Calculated properties

Task: estimate the r²SCAN+rVV10 result for Ga2Si2O7 (Fd-3m, #227).
Answer: energy of formation -2.43 eV per atom

Q: What does EAM (force field) give for L1₂-ordered Pt3Ag (remark: without LO-TO splitting)?
A: The top optical phonon is 188 cm⁻¹.

Q: What does r²SCAN give for Sc3In3Al2N8 (P2/m) (-2% uniaxial strain along [010])?
A: The volume is 11.0 Å³ per atom.

Q: What does r²SCAN+D3(BJ) give for AlGa3O4F4 (P3m1, #156)?
A: The hole mass (harmonic mean over directions) is 2.367 m_e, the shear modulus (Hill average) is 70.42 GPa, the Young's modulus (Hill average) is 186.2 GPa, the elastic constant C11 is 284.9 GPa and the elastic constant C12 is 188.6 GPa.

Task: estimate the PET-OMAD-S (machine-learned potential) result for SrAlZn2Ga (Imm2, #44).
Answer: shear modulus (Hill average) 35.60 GPa, Young's modulus (Hill average) 88.29 GPa, Poisson's ratio (Hill average) 0.240, longitudinal speed of sound in a polycrystal 4.429 km/s, transverse speed of sound in a polycrystal 2.590 km/s and elastic Debye temperature 316.5 K

Q: What does HSE06 give for LiZnP (P4/nmm, #129)?
A: The calculated smallest direct gap is 1.941 eV.

Task: estimate the PBEsol result for Pb5S4Se (R3m, #160).
Answer: lowest optical phonon at the zone centre (negative if imaginary) 30.44 cm⁻¹

Task: estimate the HISS result for V2TaSn (Cmcm, #63).
Answer: volume 16.0 Å³ per atom

Q: What does PBEsol give for Zr2Cu3Si (R-3m, #166) (lattice fixed to that of Zr2Rh3Si)?
A: The net moment is 0.31 μB per atom.

Q: What does PBEsol give for SrZn2P2 (I4/mmm, #139)?
A: The lowest optical phonon at the zone centre (negative if imaginary) is 73.82 cm⁻¹.

Q: What does SevenNet-l3i5 (machine-learned potential) give for Cu2CdGeSe4 (I-4, #82) (lattice fixed to that of Cu2ZnGeSe4) (remark: without LO-TO splitting)?
A: The top optical phonon is 252 cm⁻¹.
In experiments on unstrained Cu2CdGeSe4 (Pmn21), the highest zone-centre phonon is 277 cm⁻¹ (powder, 295 K, micro-Raman).

Q: What does HISS+SOC give for SrAu (R-3m, #166)?
A: The calculated band gap is 0.00 eV.

Task: estimate the r²SCAN+SOC result for NiCrF6 (R-3, #148) (lattice fixed to that of NiMoF6).
Answer: net moment 0.00 μB per atom

Q: What does HSE06 give for BaMnO2 (Cmcm)?
A: The density of states within about 0.2 eV of the Fermi level is 0.147 states/eV per atom, the spin polarisation near the Fermi level is -18.30 % and the largest spin moment on one atom is 3.570 μB.

Q: What does MACE-MPA-0 (machine-learned potential) give for VRuFe4 (F-43m, #216)?
A: The longitudinal speed of sound in a polycrystal is 5.864 km/s, the transverse speed of sound in a polycrystal is 3.291 km/s and the elastic Debye temperature is 475.1 K.

Task: estimate the PET-OMat-S (machine-learned potential) result for ScPdCu4 (F-43m, #216).
Answer: volume 13.8 Å³ per atom

Task: estimate the SevenNet-0 (machine-learned potential) result for LaBiAl2O6 (Imm2, #44) (-1.5% uniaxial deformation along [100]) (remark: without LO-TO splitting).
Answer: top optical phonon 728 cm⁻¹

Q: What does PET-OMat-S+D3(BJ) (machine-learned potential) give for Cd7S2Se2Te3 (R3m, #160)?
A: The bulk modulus is 46 GPa.

Task: estimate the HSE06 result for ZrNi2B2 (I4/mmm).
Answer: calculated band gap 0.00 eV

Task: estimate the r²SCAN result for CdMg3S2Te2 (Pm, #6) ((001) plane strained biaxially by +1.5%, remaining dimensions unchanged).
Answer: static permittivity 8.3

Q: What does rVV10 give for SiTe2 (Ibam, #72) ((001) plane strained biaxially by +0.75%)?
A: The lowest optical phonon at the zone centre (negative if imaginary) is 44.01 cm⁻¹.

Q: What does HISS+SOC give for Ta3C2 (R-3m, #166)?
A: The calculated band gap is 0.00 eV.

Task: estimate the r²SCAN result for Y2Ag3 (I4/mmm, #139).
Answer: lattice constant a 3.664 Å, lattice constant c 16.64 Å, density 7.457 g/cm³, mean distance to the nearest neighbour 3.038 Å and mean distance from Y to its 14 nearest neighbours 3.302 Å

Q: What does PET-MAD-S 1.6 (machine-learned potential) give for Pt3Cd (Pm-3m) (+1.6% biaxial strain in the (001) plane, other dimensions held) (remark: without LO-TO splitting)?
A: The top optical phonon is 171 cm⁻¹.